monoclinic Ga3SeS2 (No. 12) (+1.6% biaxial strain in (010), no Poisson relaxation) was studied in r2SCAN+rVV10, where its direction-averaged hole mass m_h (harmonic mean) equals 0.393 m_e.
Within vdW-DF-C09, rhombohedral Ga8P5As2Sb (No. 160) is found to have a formation energy per atom of -0.30 eV/atom.
Within PBE, monoclinic GaCuSSe (No. 9) (ε_biax = +0.75% in the (001) plane) is found to have a softest optical mode frequency at q = 0 (negative if unstable) of 69.88 cm⁻¹.
Experimentally, GaP (F-43m) has a shear modulus of 55.3 GPa (isotropic average of measured elastic constants), a Young's modulus of 142 GPa, a C11 of 141.2 GPa (cubic ZnS structure), a C12 of 62.03 GPa (zinc blende, 300 K), a C44 of 70.33 GPa (single crystal, 300 K) and a Poisson's ratio of 0.31 (single crystal). Within PET-MAD-S 1.6 (machine-learned potential), GaP is found to have a VRH shear modulus G of 49.70 GPa, a VRH-averaged elastic modulus E of 123.0 GPa, a stiffness matrix element C11 of 123.2 GPa, a stiffness matrix element C12 of 55.53 GPa, a stiffness matrix element C44 of 64.34 GPa and a Poisson's ratio (Hill) of 0.237.
Within r²SCAN, HfTiC2 (C2/m) (+3.6% biaxial strain in the (100) plane) is found to have a DOS within ~0.2 eV of E_F of 0.137 states/eV per atom and an average in-plane stress (tensile positive) of 17.54 GPa.
tetragonal Ir2YSi2 (No. 139) (at 9 GPa) was studied in PBE, where its DOS within ~0.2 eV of E_F equals 0.340 states/eV per atom.
Experimentally, ZnMgO2 (alloy, P63mc) has a band gap of 4.5 eV (film). trigonal ZnMgO2 (No. 156) was studied in PBEsol, where its theoretical lowest direct bandgap equals 1.502 eV.
Within r²SCAN, SrFe2SnO6 (P4/mmm) (at 1.5 GPa) is found to have a magnetization M of 0.73 μB/atom.
orthorhombic Mn3Sc2O8 (No. 64) was studied in PBE+U, where its maximum spin magnetic moment on a single atom equals 3.830 μ_B.
tetragonal Au8O3S (No. 111) was studied in HSE06@PBE, where its theoretical lowest direct bandgap equals 1.457 eV.
monoclinic HfSSe (No. 12) was studied in optB86b-vdW (remark: doubtful), where its electron effective mass m* equals 0.43 m_e.
rhombohedral AlCuSSe (No. 160) (ε_biax = -1.5% in the (11-20) plane) was studied in PBEsol+D3(BJ) (remark: doubtful: the gap is so narrow that the bands may be crossed or inverted), where its theoretical band gap E_g equals 0.11 eV.
Within TPSS, hexagonal MoNbS4 (No. 187) is found to have a theoretical band gap E_g of 0.00 eV.
VPd3 (Pm-3m) was studied in PBEsol, where its magnetization M equals 0.30 μB/atom.
When SnMnO3 (R-3) is measured, the volume is 12.02 Å³/atom (diffraction). ilmenite-type SnMnO3 was studied in SevenNet-l3i5 (machine-learned potential), where its mean atomic volume equals 12.6 Å^3/atom.
An isolated sheet of AgP2BiSe6 (strained +3% along both in-plane axes) was studied in revPBE+D3(BJ), where its ionization energy equals 5.62 eV.
Within MACE-MPA-0 (machine-learned potential), TaPO (P21/c) is found to have a VRH shear modulus G of 37.59 GPa, a VRH-averaged elastic modulus E of 101.7 GPa, a Poisson's ratio (Hill) of 0.352, a polycrystalline P-wave velocity of 4.337 km/s, an aggregate shear-wave velocity V_S of 2.071 km/s and a Debye temperature Θ_D from the average sound velocity of 285.1 K.
Within GLLB-SC, monoclinic Al3ScN4 (No. 12) (cell parameters taken from GaAl3N4) is found to have an electron effective mass m* of 0.75 m_e.
Within PBE0, orthorhombic HfSiO4 (No. 65) is found to have a theoretical lowest direct bandgap of 4.247 eV.
Within LDA, 6H-SiC is found to have an energy relative to the R3m phase of -0.17 meV per atom.
Within PBE, tetragonal GaInP2 (No. 115) (cell parameters taken from InGaAs2) is found to have an incompressibility of 35 GPa.
Within PBE, hexagonal Al3LaC3 (No. 194) (ε_biax = +2.4% in the (0001) plane) is found to have a DOS within ~0.4 eV of E_F of 0.145 states/eV per atom.
EuReC2 (Cmcm) was studied in PBE+U, where its magnetization M equals 1.75 μB/atom.
Within PBE+D3(BJ), 3R-WS2 (R3m) (-2% biaxial strain in the (10-10) plane) is found to have a softest optical mode frequency at q = 0 (negative if unstable) of 298.4 cm⁻¹.